We ran r²SCAN on HfNiGe (F$\bar{4}$3m, no. 216) and found that its electronic part of the relative permittivity (ε$_{el}$) is 17.7, its ionic permittivity is 4.43, its n is 4.20, its linear birefringence is 0.000, its electronic zero-frequency reflectivity R(0) is 0.379 and its high-frequency polarizability α$_{∞}$ is 9.96 Å³ per formula unit.
When BaGa$_{4}$O$_{7}$ (P6$_{3}$/m, no. 176) is calculated with r²SCAN, the electronic part of the relative permittivity (ε$_{el}$) is 3.53, the ionic permittivity is 7.23, the n is 1.88, the linear birefringence is 0.004, the electronic zero-frequency reflectivity R(0) is 0.093 and the high-frequency polarizability α$_{∞}$ is 16.7 Å³ per formula unit.
When rock-salt thallium bromide is calculated with r²SCAN and r²SCAN+rVV10, the electronic part of the relative permittivity (ε$_{el}$) is 4.72, the ionic permittivity is 10.6, the n is 2.17, the linear birefringence is 0.000, the electronic zero-frequency reflectivity R(0) is 0.137 and the high-frequency polarizability α$_{∞}$ is 9.51 Å³ per formula unit. Experimentally, TlBr (Pm-3m) has an electronic permittivity of 5.64 (low temperature) and a refractive index of 2.4 (298 K).
When Rb3TlCl6 (P21/c) is calculated with r²SCAN and r²SCAN+rVV10, the electronic part of the relative permittivity (ε$_{el}$) is 2.85, the ionic permittivity is 4.12, the n is 1.69, the linear birefringence is 0.019, the electronic zero-frequency reflectivity R(0) is 0.066 and the high-frequency polarizability α$_{∞}$ is 27.9 Å³ per formula unit.
When β-Cu2HgI4 (I-42m) is calculated with HSE, the electronic part of the relative permittivity (ε$_{el}$) is 5.47, the n is 2.34, the linear birefringence is 0.021, the electronic zero-frequency reflectivity R(0) is 0.161 and the high-frequency polarizability α$_{∞}$ is 32.1 Å³ per formula unit. Measurements on Cu2HgI4 (I-42m) find a refractive index of 2.168 (film, at 1064 nm).
When Yb4OCl6 (P63mc) is calculated with HSE, the electronic part of the relative permittivity (ε$_{el}$) is 3.46, the n is 1.86, the linear birefringence is 0.023, the electronic zero-frequency reflectivity R(0) is 0.090 and the high-frequency polarizability α$_{∞}$ is 26.0 Å³ per formula unit.
When KVO(PO$_{4}$) (potassium vanadyl phosphate) (P2$_{1}$2$_{1}$2$_{1}$, no. 19) is calculated with HSE, the electronic part of the relative permittivity (ε$_{el}$) is 2.58, the n is 1.61, the linear birefringence is 0.112, the electronic zero-frequency reflectivity R(0) is 0.054 and the high-frequency polarizability α$_{∞}$ is 9.66 Å³ per formula unit.
When Co$_{2}$FeGeO$_{6}$ (R3, no. 146) is calculated with r²SCAN+U and HSE06, the electronic part of the relative permittivity (ε$_{el}$) is 5.27, the ionic permittivity is 7.88, the n is 2.30, the linear birefringence is 0.062, the electronic zero-frequency reflectivity R(0) is 0.155 and the high-frequency polarizability α$_{∞}$ is 13.5 Å³ per formula unit.
When AgBiZnF$_{6}$ (P$\bar{3}$1c, no. 163) is calculated with HSE, the electronic part of the relative permittivity (ε$_{el}$) is 2.61, the n is 1.62, the linear birefringence is 0.093, the electronic zero-frequency reflectivity R(0) is 0.055 and the high-frequency polarizability α$_{∞}$ is 11.5 Å³ per formula unit.
When RbSr(CO$_{3}$)F (P$\bar{6}$m2, no. 187) is calculated with HSE, the electronic part of the relative permittivity (ε$_{el}$) is 2.26, the n is 1.50, the linear birefringence is 0.101, the electronic zero-frequency reflectivity R(0) is 0.041 and the high-frequency polarizability α$_{∞}$ is 8.22 Å³ per formula unit.
We ran r²SCAN+U and HSE06 on AgMnO$_{2}$ (C2/m, no. 12) and found that its electronic part of the relative permittivity (ε$_{el}$) is 5.83, its ionic permittivity is 4.03, its n is 2.42, its linear birefringence is 0.357, its electronic zero-frequency reflectivity R(0) is 0.172 and its high-frequency polarizability α$_{∞}$ is 7.43 Å³ per formula unit.
When Cu$_{3}$Nb$_{2}$O$_{8}$ (P$\bar{1}$, no. 2) is calculated with HSE, the electronic part of the relative permittivity (ε$_{el}$) is 4.76, the n is 2.18, the linear birefringence is 0.250, the electronic zero-frequency reflectivity R(0) is 0.138 and the high-frequency polarizability α$_{∞}$ is 19.9 Å³ per formula unit.